Calculated properties

At the HSE06 level, tetragonal cadmium tin selenide Cd₆SnSe₇ (I4/mmm) shows a calculated electronic band gap of 0.00 eV.

According to r2SCAN, orthorhombic ordered Sn₀.₅Ge₀.₂₅Si₀.₂₅ (Pmm2) (-0.75% equibiaxial strain in (100)) has a cell length a of 4.259 Å, a length of lattice vector b of 4.263 Å, a c of 6.069 Å, a mass per unit volume of 5.095 g/cm3, a ⟨d_NN⟩ of 2.550 Å and a distance from germanium to the closest atom in its first coordination shell of 2.488 Å.

At the PBEsol+D3(BJ) level, tetragonal thallium silver selenide TlAgSe (P4/mmm) (pressure: 15 GPa) shows a volume of 21.6 Å3/atom. As measured, TlAgSe (Pnma) at ambient pressure has a volume of 25.11 Å³/atom (diffraction).

At the MACE-MPA-0 (machine-learned potential) level, tetragonal lead aluminum zirconium oxide PbAl₂ZrO₆ (P4/mmm) shows a wavenumber of the lowest-lying optical phonon at the Brillouin zone centre (negative if imaginary) of -226.0 1/cm.

According to PET-MAD-S 1.6+D3(BJ) (machine-learned potential), γ-InSe (R3m) (+2.25% uniaxial strain along [11-20], other dimensions held) has a wavenumber of the lowest-lying optical phonon at the Brillouin zone centre (negative if imaginary) of 36.02 1/cm.

According to CHGNet 0.3.0 (machine-learned potential), tetragonal barium tantalum iridium oxide Ba₂TaIrO₆ (P4/mmm) (+3% equibiaxial strain in (001)) has an E(ε) − E(0) of 19.08 meV per atom and a mean in-plane normal stress in the tension-positive convention of 7.079 GPa.

According to optB88-vdW, Cd4Zn4S7Se (P3m1) (remark: doubtful: it includes the strain energy of another functional's geometry) has a formation enthalpy of -0.83 eV per atom.

According to HSE06@PBE, Rb2PbO3 (Cmcm) (+1.6% uniaxial strain along [100], other dimensions held) has a calculated electronic band gap of 2.73 eV.